First-principles data

r²SCAN run on Zr4MnCu (P4/mcc), neutral Zr vacancy, Zr-rich finished: ΔEf = 2.55 eV
r²SCAN run on tetragonal Sc2PdGa8 (P4/mmm, no. 123), neutral Sc monovacancy finished: vacancy-induced Δμ_tot = 0.00 Bohr magnetons
r²SCAN run on monoclinic Sc30Ta6(CN)N35 (Cm, no. 8), spin-restricted finished: E_f = -1.99 eV atom⁻¹
r²SCAN run on triclinic CaLu7Nb8C16 (P-1, no. 2) finished: B0 = 213 GPa
r²SCAN run on orthorhombic La3ZnN (Pnma, no. 62) finished: net magnetic moment μ = 0.00 μB/atom
r²SCAN run on rhombohedral Ca2Hf7O16 (R-3, no. 148) finished: E_f = -3.77 eV atom⁻¹
HSE run on monoclinic Ag8Hg4Ge3NbTe8S8 (C2, no. 5) finished: computed VBM–CBM gap = 0.53 eV
r2SCAN+rVV10 run on rhombohedral ScIn2Te4 (R-3m, no. 166) finished: net magnetic moment μ = 0.00 μB/atom
r²SCAN run on Cd4TeSe3 (I-42m) finished: E_f = -0.71 eV atom⁻¹
RPBE run on Mg5AgGa2 (I4/mcm), slab: large finished: RPBE ΔE_ads(*Cl) = -1.882 eV
r²SCAN run on NdNi2Si (Cmcm) finished: E_f = -0.64 eV atom⁻¹
G0W0 with spin-orbit coupling run on orthorhombic Ba2Ta2O7 (Immm, no. 71) finished: computed VBM–CBM gap = 4.10 eV
HSE run on rhombohedral BiAsSe3 (R3m, no. 160) finished: computed VBM–CBM gap = 0.59 eV
r²SCAN run on rhombohedral Zn2InSbO6 (R3, no. 146), (0001) surface plane (remark: may be polar) finished: surface formation energy = 1.38 J/m2
derived from HSE06, and from the study of doping limits (r2SCAN+rVV10, against HSE06's band edges) run on chalcopyrite CuAlSe2 finished: energy span from the hole-doping limit to the electron-doping limit = 1.42 eV
r²SCAN run on cubic BiBe26Se27 (F-43m, no. 216) finished: ρ = 4.43 g cm⁻³, E_hull (compound itself excluded from the hull) = 82 meV atom⁻¹, E_coh per atom = 3.97 eV atom⁻¹, N(EF) = 0.11 per eV per atom
r²SCAN run on Y3Cu11 (Immm), (100) surface (remark: on (100), C next to Y, H to Cu and Y) finished: CH4 dissociation barrier starting from the gas-phase molecule at the r2SCAN level = 0.857 eV, energy barrier for CH4 dissociation from the molecularly adsorbed state (r²SCAN) = 1.10 eV, ETS(CH4 dissociation, r²SCAN) = 0.86 eV
r²SCAN run on NdIr2Si2 (P4/nmm) (remark: 4f levels left out) finished: computed VBM–CBM gap = 0.00 eV
r2SCAN+U run on monoclinic Sr7Mn4O15 (P21/c, no. 14), (100) surface plane (remark: with the NH3 split) finished: E_ads(NH3) on a metal or metalloid ion = -1.08 eV
r²SCAN run on CsTeF5 (Pnma) finished: E_f = -2.61 eV atom⁻¹
r²SCAN run on rhombohedral ScGa3S6 (R3, no. 146) finished: ρ = 3.90 g cm⁻³, E_hull (compound itself excluded from the hull) = 176 meV atom⁻¹, E_coh per atom = 4.01 eV atom⁻¹
HSEsol run on triclinic Cs7SrHg4Ge4Te16 (P1, no. 1) finished: E_f = -0.65 eV atom⁻¹
r²SCAN run on rhombohedral Ca3Ni7B2 (R-3m, no. 166) finished: E_f = -0.32 eV atom⁻¹
r²SCAN run on cubic Eu3PbO (Pm-3m, no. 221), (110) surface plane finished: vacuum work function = 2.40 eV
r²SCAN run on rock-salt TiN (Fm-3m), (100) surface (remark: on (100), S next to Ti, H to N and Ti) finished: energy barrier for H2S dissociation from the molecularly adsorbed state (r²SCAN) = 0.16 eV, ETS(H2S dissociation, r²SCAN) = -0.18 eV
r²SCAN run on cubic Ca2Sb2O7 (Fd-3m, no. 227) finished: volume per atom = 12.6 A^3/atom [measured: volume = 12.27 Å³/atom (diffraction)]
r²SCAN run on orthorhombic Ti4GeSi7 (I212121, no. 24), C interstitial finished: binding energy of an extra carbon atom to the host lattice = -2.10 eV, relaxation volume Ω_rel of an interstitial carbon atom = 2.1 Å3, change in total magnetic moment of the cell on adding one C atom = 0.00 Bohr magnetons
r²SCAN run on trigonal Tm2O2Se (P-3m1, no. 164) finished: E_f = -3.50 eV atom⁻¹
a search for surface states (r2SCAN) run on rhombohedral TlBiS2 (R-3m, no. 166) (remark: a narrow gap among heavy atoms, without spin-orbit coupling) finished: computed extent of unoccupied surface states into the band gap = 0.00 eV, computed band gap narrowing due to occupied surface states = 0.00 eV, computed total extent of surface states into the band gap = 0.00 eV
HSE run on monoclinic NaCuTe2 (P21/c, no. 14) finished: computed VBM–CBM gap = 1.06 eV
r²SCAN run on cubic In2Ge2O7 (Fd-3m, no. 227), neutral O monovacancy finished: vacancy-induced Δμ_tot = 0.00 Bohr magnetons
r2SCAN+rVV10 run on trigonal Hg4CdTe5 (P3m1, no. 156) finished: E_f = -0.22 eV atom⁻¹